Computed values

Crystal	Space group	Case	Method	Remark	Calculated band gap [eV]	experimental value
(001) BiPb surface	Fm-3m	thickness t = 9.6 Å	DFT (LDA)	-	0.0	-
alpha-lead(II) oxide	P4/nmm	ultrathin sheet, thickness of 3 layers	rev-vdW-DF2	-	1.7	bulk PbO (P4/nmm): band gap = 1.94 eV (300 K, optical absorption)
mercury telluride	-	(110)-cut slab, thickness ≈ 12 Å, Se substituted for the outermost Te	DFT-PBEsol	-	0.2	-
(100) ordered Si0.5Ge0.5O2 surface	Cmmm	thickness t = 9.2 Å	DFT-PBE	-	2.3	-
ordered GaSe0.75S0.25	Cm	ultrathin sheet, thickness of 2 layers	r2SCAN+D3(BJ)	-	2.1	-
diaspore (HAlO2)	Pnma	(010) surface, 4.3 Å film	DFT-r2SCAN	-	4.6	-
(001) silicon surface	-	12.2 Å film with H-terminated surfaces	HSE06@PBE	-	1.7	bulk Si (Fd-3m): band gap = 1.11 eV (300 K)
monoclinic GaTe	C2/m	sheet, 2 layers	PBE0@PBE	-	2.4	GaTe (C2/m): band gap = 1.67 eV (nanostructure, 4 layers, room-temperature photoluminescence peak)
Na4H3F	P4/mmm	(110) surface, 9.5 Å film	DFT-PBE	-	3.8	-
(010) marcasite-type osmium diphosphide surface	-	thickness t = 14.7 Å	DFT-HSE06	-	1.2	bulk OsP2 (Pnnm): optical gap = 1.2 eV (ceramic, 298 K, diffuse reflectance)
(100) AlAs3In4P2 surface	C2	thickness t = 4.7 Å	DFT-PBEsol	-	0.0	-
(010) AlLi4O6Ta surface	Amm2	thickness t = 10.3 Å	PBE0@PBE	-	5.9	-
HgMg3O6Zn2	C2	-	DFT-HSE06	-	2.5	-
PbSb2Te4	R-3m	ultrathin sheet, 1-layer-thick film	DFT (LDA)	-	0.7	-
N3Ti2Zr	Immm	-	DFT-PBEsol	-	0.0	-
zinc-blende GaAs	F-43m	(110) surface, 14.2 Å film	HSE06@PBE	-	1.3	bulk GaAs (sphalerite, F-43m): band gap = 1.42 eV (298 K)
Hg2S2TeZn	Imm2	-	DFT-r2SCAN	-	0.2	-
AgLiCl2	R-3m	(10-10) surface, 8.6 Å film	HSE03	-	3.1	-
cobalt disilicide	-	(110)-cut slab, slab thickness of about 9 Å	DFT-r2SCAN	-	0.0	-
Bi2OS2	P4/nmm	ultrathin sheet, thickness of 2 layers	DFT-r2SCAN	doubtful: the k-points may have missed a band edge, or a crossing of bands	0.9	Bi2OS2 (P4/nmm): optical gap = 0.99 eV (from a Tauc plot that assumes a direct transition, at an unstated temperature, by diffuse reflectance, on a powder)
scandium fluoride	R-3c	-	DFT (LDA)	-	6.3	-
SrHfZn4Sb4	P2/m	-	LAK	-	0.0	-
ordered Sb2Te2.5S0.5	-	ultrathin sheet	DFT-PBE	-	0.8	-
B2 MgSc	Pm-3m	(110) surface, 5.0 Å film	DFT (LDA)	-	0.0	-
Ge3Li4O10Si	P1	-	LAK	-	4.6	-
AuPd	-	(110)-cut slab, approx. thickness: 10 Å, orientation: {100} (parent cubic basis), substitution: Pt for outermost Au	r2SCAN+SOC	-	0.0	-
(001) ordered Sn0.5Ge0.5O2 surface	I4_1/a	thickness t = 10.7 Å	MS2	-	1.7	-
LiTa2S4	P-3m1	-	DFT-r2SCAN	-	0.0	-
Ga3Ge2	R-3m	(10-11) surface, 7.9 Å film	DFT-r2SCAN	-	0.0	-
(010) MoTaW surface	Fmm2	thickness t = 11.3 Å	DFT-PBEsol	-	0.0	-
SnZnTe2	R3m	-	PBE0@PBE	-	0.8	-
CoAl	-	(110) film, about 10 Å thick, with Hf for the outermost Al	DFT-PBEsol	-	0.0	-